r²SCAN+U+rVV10 predicts that the (100) facet of MnH₄P₂O₆ in C2/c, #15 has an IP of 6.40 eV.

r2SCAN meta-GGA predicts that LiMgInF6 in P321 has a volumetric mass density of 4.17 g cm⁻³, an energy relative to the most stable decomposition products of 4 meV per atom and a cohesive energy of 4.46 eV/atom.

r2SCAN meta-GGA gives Ba8Bi4Sc3GaO24 in Pm-3m a cell volume per atom of 14.5 Å³ per atom.

r2SCAN meta-GGA gives the neutral O vacancy in Ta₂LaO₆ in R32, #155 (O-rich conditions) an energy of formation of 6.63 eV.

r2SCAN meta-GGA predicts that Zn₂Y in P6/mmm, #191 has an E_f of -0.44 eV/atom. As measured, Zn2Y (Imma) has a formation enthalpy of -143.8 kJ/mol (powder, 298 K, zinc vapour pressure by dew point).

r2SCAN meta-GGA predicts that InHgPSe in Pmn2₁, #31 has a shear modulus G of 22 GPa and a Young's modulus of 59 GPa.

r2SCAN meta-GGA gives In₃Y₇O₂ in Cmmm, #65 a net spin moment of 0.00 μ_B/atom.

r2SCAN meta-GGA predicts that a dilute Cu solute in V3B4 in Immm has a ΔH_sol(Cu) of 1.59 eV, an enthalpy of dissolution per Cu atom at saturation of 1.59 eV, a volume change per Cu solute atom of 0.2 Å3 and a solution enthalpy difference (at saturation minus from the element) of 0.00 eV.